Calculated properties

According to HSE, a (100) slab of Sc3SiSe2 [Immm, No. 71] (film thickness 7.6 Å) has a calculated band gap of 0.00 eV.
According to GGA-PBEsol, PuOCl [P4/nmm, No. 129] has a lattice constant a of 3.926 Å, a lattice constant c of 6.685 Å, a density of 9.525 g/cm³, a mean distance to the nearest neighbour of 2.537 Å and a shortest distance between two atoms of 2.288 Å. Experimentally, it has a = 4.012, c = 6.792 Å (diffraction) and a density of 8.81 g/cm³ (tetragonal, 293 K).